Calculated properties

Calculations on a two-dimensional structure of Ga₂SeS (No. 160) (layer count 1) with PBE+D3(BJ) (remark: doubtful) yield an electron affinity of 3.70 eV.
Calculations on Cl substituting for Br in a sheet of LiO4Br (1 in 4) with GGA-PBEsol yield an electron affinity of 4.85 eV.
With GGA-PBE, we obtain for a (110)-oriented slab of indium(III) antimonide (InSb) (roughly 9 angstroms thick) an electron affinity of 3.87 eV.
With r2SCAN+rVV10, we obtain for a sheet of ThTe2I2 (C2/m) (3 layers) an electron affinity of 4.40 eV.
Calculations on the neutral v(Se) defect in a sheet of Sn₂S₃Se (36-atom supercell) with r²SCAN yield an electron affinity of 5.12 eV.
With optB88-vdW, we obtain for a two-dimensional structure of alpha-tin monoselenide (3-layer) an electron affinity of 3.81 eV. In the lab, SnSe (orthorhombic (GeS-type, Pnma)) shows an electron affinity of 4.03 eV ((100) face, photoemission plus optical absorption).
With rev-vdW-DF2, we obtain for a two-dimensional structure of GeSb₂Se₂Te₂ (No. 160) (layer count 1) (remark: doubtful) an electron affinity of 5.27 eV.
Calculations on a (001)-oriented slab of germania (GeO₂) (roughly 9 angstroms thick) with GGA-PBE yield an electron affinity of 6.54 eV.
Calculations on the (110) surface of InN (F-43m) (8.8 Å film) with GGA-PBE yield an electron affinity of 4.71 eV. As measured, InN (P63mc) has an electron affinity of 5.8 eV (approximate).
With GGA-PBEsol, we obtain for the (11-20) surface of CuPt-ordered AlGaAs2 (R3m) (4.0 Å film) an electron affinity of 3.79 eV.
Calculations on the (100) surface of Ca3H2I4 (I4/mmm) (17.9 Å film) with GGA-PBEsol yield an electron affinity of 3.59 eV.
Calculations on the (11-20) surface of AlBiO3 (R-3) (10.1 Å film) with GGA-PBEsol yield an electron affinity of 3.29 eV.